compound  space group  system  functional  result  measured
Ta4Pd  I4/m  at p = 5 GPa  r2SCAN  DOS near E_F (about ±0.2 eV) 0.829 states/eV per atom  -
Pb3ZnSSe3  Amm2  at p = 1 GPa  M11  calculated band-gap energy 5.12 eV  -
cubic antiperovskite Ba3SnO  -  -  N12  cell volume per atom 31.7 Å³ per atom  volume 32.34 Å³/atom (diffraction)
Ba5AgZn4  P4/mmm  -  PBEsol  bulk modulus B 25 GPa  -
Co  Im-3m  -  PET-OMat-S (machine-learned potential)  cell volume per atom 11.0 Å³ per atom  Co (Fm-3m): volume 11.13 Å³/atom (diffraction)
Zr3V2C3N2  I4/mmm  -  MACE-MPA-0 (machine-learned potential)  elastic constant C44 97.71 GPa; Poisson's ratio (Hill) 0.243; speed of sound (longitudinal, polycrystalline) 7.735 km/s; S-wave velocity of the polycrystalline material 4.509 km/s; Debye temperature from elastic constants 660.8 K  -
ScO2  Fm-3m  -  PBEsol  DOS near E_F (about ±0.2 eV) 1.030 states/eV per atom; average Fermi velocity 2.791 10⁵ m/s; E − E(C2/m) 349.5 meV/atom  -
δ-AuSn  P63/mmc  +0.75% strain applied along the [0001] axis  r2SCAN  DOS near E_F (about ±0.2 eV) 0.319 states/eV per atom; average Fermi velocity 12.01 10⁵ m/s  -